Crystal  Symmetry  System  Theory  Remark  Result  experiment
Mo2GaC  #187  -  PBEsol  doubtful: the average over energy may be far from the value at the Fermi level itself, and can even change the other way  N(E) within ~0.2 eV of E_F 0.561 states/eV per atom  -
AgIn3N2Se2  #115  -  LAK  doubtful: it includes the strain energy of another functional's geometry  E_f -0.3 eV/atom  -
LuNi4Ga2Al  #166  +1% (10-10) biaxial strain, out-of-plane dimension fixed  PBEsol  -  calculated band gap E_g 0.0 eV  -
Pt5Ag  #65  -  PBEsol  -  reflectance (589 nm) 72.64 %; index of refraction at 589 nm 1.966; extinction coefficient k at 589 nm 4.466; index of refraction at 193 nm 1.449; extinction coefficient k at 193 nm 1.324  -
N  P42/mnm  at 2 GPa  DD-PBE0  -  calculated band gap E_g 12.6 eV  N2 (Pa-3): optical gap 8.5 eV (film, 6 K, VUV absorption)
D019 MoCo3  -  uniaxial strain ε = -3% along [1-100]  SevenNet-0 (machine-learned potential)  -  mean atomic volume 12 Å^3/atom  unstrained MoCo3 (P63/mmc): volume 11.69 Å³/atom (diffraction)
FeIr3  #194  -  PBEsol  not the ground state  total magnetic moment per atom 0.6 μB per atom  -
Pt4AgPdSi2  #8  -  PBEsol  -  E_f -0.5 eV/atom  -
Ag2FeCuP2O8  #81  uniaxial strain ε = +3% along [001]  r2SCAN  -  total magnetic moment per atom 0.4 μB per atom  -
Sc2TiN3  #65  -  HSE06  doubtful: it includes the strain energy of another functional's geometry  energy difference ΔE with respect to the I4/mmm ordered configuration 7.181 meV atom⁻¹  -
TiNi5  #12  -  r2SCAN  -  minimum distance from Ni to any other atom 2.461 angstrom  -
Cu3Au-type Ni3Sn  -  ε_biax = +0.5% in the (001) plane  PBEsol  -  mean atomic volume 12 Å^3/atom  unstrained Ni3Sn (Pm-3m): volume 13.03 Å³/atom (diffraction)